Simulation summary

ErS (F-43m, cubic) was studied in DFT (PBE), where its density of states within about 0.2 eV of the Fermi level equals 3.744 states/eV per atom, its mean Fermi velocity equals 0.463 10⁵ m/s, its spin polarisation near the Fermi level equals -83.24 % and its largest spin moment on one atom equals 2.323 μB.

smithsonite (ZnCO3) (R-3c) (+1.5% biaxial strain in the (0001) plane, other dimensions held) was studied in DFT (PBEsol), where its static permittivity equals 10.9. In experiments on unstrained ZnCO3 (R-3c), the static permittivity is 9.58 (powder, coaxial line at 900 MHz).

cubic LaAlO<sub>3</sub> (uniaxial [110] strain of +2%, laterally clamped) was studied in PET-OMAD-S (machine-learned potential), where its energy relative to the unstrained cell equals 5.082 meV/atom and its uniaxial stress, positive in tension equals 7.142 GPa.

Mo<sub>5</sub>Si<sub>3</sub> (P6<sub>3</sub>/mcm, hexagonal) was studied in PET-OMat-S (machine-learned potential), where its volume equals 14.6 Å³/atom. Experiment gives Mo5Si3 (I4/mcm) a volume of 14.17 Å³/atom (diffraction).

Within WC, InAl2 (P-3m1) (remark: doubtful: the k-mesh, or the interpolation on it, may be too coarse) is found to have a density of states within about 0.2 eV of the Fermi level of 0.445 states/eV per atom.

A nanosheet of BN (biaxial strain ε<sub>∥</sub> = +0.75%) was studied in MACE-MPA-0 (machine-learned potential), where its lowest optical phonon at the zone centre (negative if imaginary) equals 541.1 cm⁻¹.

In2GaAlO6 (Cm) was studied in MS2, where its calculated smallest direct gap equals 1.809 eV.

rhombohedral BiFeO<sub>3</sub> (R3c, rhombohedral) was studied in DFT-LDA, where its largest spin moment on one atom equals 3.538 μB. When it is measured, the ordered moment is 3.9 μB (for Fe, give or take 0.2, including the spin that spreads onto neighbouring oxygen, at 5 K, by inelastic neutron scattering, on a single crystal).

Ba<sub>2</sub>PbHf<sub>3</sub>O<sub>9</sub> (P4/mmm, tetragonal) was studied in DFT (PBE) (remark: doubtful), where its hole mass (harmonic mean over directions) equals 1.633 m_e.

Within revPBE, LaOCl (P4/nmm, tetragonal) is found to have a calculated band gap of 4.10 eV.

Ga<sub>2</sub>B<sub>2</sub>N<sub>3</sub>As (Pmm2, orthorhombic) was studied in r2SCAN+rVV10, where its calculated band gap equals 1.25 eV.

Within AM05, TiSiO4 (P2) is found to have a mean electron mass of 1.75 m_e.